Simulation summary

Task: estimate the DFT (PBE) result for BCHoNi in P4/nmm.
Answer: V/N 12.0 A^3/atom

Task: estimate the r2SCAN meta-GGA result for the platinum chromium oxide PtCrO₄ in P2/m.
Answer: calculated density 8.50 g/cm^3, energy above the convex hull of competing phases 28 meV atom⁻¹, cohesive energy per atom 4.80 eV/atom and density of states at the Fermi level 0.27 per eV per atom

As measured, MoN (P63mc) has a shear modulus of 190 GPa (ultrasonic sound velocities).
Task: estimate the r2SCAN meta-GGA result for molybdenum mononitride (MoN) in P6₃/mmc.
Answer: shear modulus μ 225.3 GPa and E-modulus 563 GPa

Task: estimate the r2SCAN meta-GGA result for intermetallic Li₃Cd in Pm-3m.
Answer: formation energy per atom -0.15 eV/atom